When BaCrF5 [P212121] is calculated with r2SCANh, the formation enthalpy is -3.72 eV/atom. When Ba16Hf7GeO32 [P4/mmm] is calculated with r2SCAN, the formation enthalpy is -3.31 eV/atom. When Hf3Zn5 [Cmcm] is calculated with r2SCAN, the formation enthalpy is -0.24 eV/atom. We ran r2SCAN on CFO₃RbSr [P6̄m2] and found that its formation enthalpy is -2.60 eV/atom. When CaMn2F6 [I4/mmm] is calculated with r2SCAN+U, the formation enthalpy is -3.36 eV/atom. We ran r2SCAN+rVV10 on Ca₄MgO₅ [I4] and found that its formation enthalpy is -3.16 eV/atom. We ran r2SCAN on Co4Zn [I4/m] and found that its formation enthalpy is 0.01 eV/atom. We ran r2SCAN on O₄₈Si₁₅TcZn₁₆ [P1] and found that its formation enthalpy is -2.38 eV/atom. When AgInS₄Zn₂ [I4̄2m] is calculated with r2SCAN+rVV10, the formation enthalpy is -0.75 eV/atom. When Mg4CdTe5 [I-4] is calculated with r2SCAN, the formation enthalpy is -0.96 eV/atom. We ran PBEsol on BHf₂N [Cmcm] and found that its formation enthalpy is -1.35 eV/atom. When Ag8Mg3PtGa4F28 [P1] is calculated with r2SCAN, the formation enthalpy is -2.34 eV/atom. When Cs4Fe2O5 [C2/c] is calculated with r2SCAN+U, the formation enthalpy is -1.66 eV/atom. We ran r2SCAN on Al₇MnO₃₂Ru₈ [P1̄] and found that its formation enthalpy is -1.93 eV/atom. When Cs12RhIr3F28 [Immm] is calculated with r2SCAN, the formation enthalpy is -2.53 eV/atom. When Sb7O6F9 [Aem2] is calculated with r2SCAN, the formation enthalpy is -1.96 eV/atom. We ran r2SCAN on ZnV3O8 [Iba2] and found that its formation enthalpy is -2.41 eV/atom. When AgLaO₂ [R3̄m] is calculated with r2SCAN, the formation enthalpy is -2.38 eV/atom. We ran r2SCAN on GaGe₂Ir₂ [P3̄m1] and found that its formation enthalpy is -0.25 eV/atom. We ran r2SCAN on CaN₃W [C2/m] and found that its formation enthalpy is -0.80 eV/atom. When Ag₄In₄LiTe₁₆Zn₇ [I4̄] is calculated with HSEsol, the formation enthalpy is -0.47 eV/atom. We ran r2SCAN+rVV10 on Ag₂HgSe₄Si [I4̄2m] and found that its formation enthalpy is -0.29 eV/atom. We ran HSE06 on La₂O₂Te [I4/mmm] and found that its formation enthalpy is -3.18 eV/atom. When Nb8BC7 [Fm-3m] (no spin) is calculated with r2SCAN, the formation enthalpy is -0.64 eV/atom. We ran r2SCAN+rVV10 on Ba₃MgTl [Cmcm] and found that its formation enthalpy is -0.26 eV/atom. We ran r2SCAN on Li₄S₈Zr₃ [P4₁32] and found that its formation enthalpy is -1.74 eV/atom. When NaLa2RuO6 [P21/c] is calculated with r2SCAN, the formation enthalpy is -2.65 eV/atom. When AuO [C2/m] is calculated with r2SCAN+rVV10, the formation enthalpy is -0.08 eV/atom. We ran r2SCAN on B2 AlNi [Pm3̄m] and found that its formation enthalpy is -0.68 eV/atom. As measured, it has a formation enthalpy of -0.6872 eV/atom (solution calorimetry). We ran r2SCAN+U on Fe₄La₃O₁₂Sm [Pm] and found that its formation enthalpy is -2.84 eV/atom. We ran r2SCAN on L12 Ni3Ge [Pm-3m] and found that its formation enthalpy is -0.24 eV/atom. Measurements on it find a formation enthalpy of -117 kJ/mol. We ran r2SCAN on Gd₂Ge₃Zn₆ [P6̄2m] and found that its formation enthalpy is -0.44 eV/atom.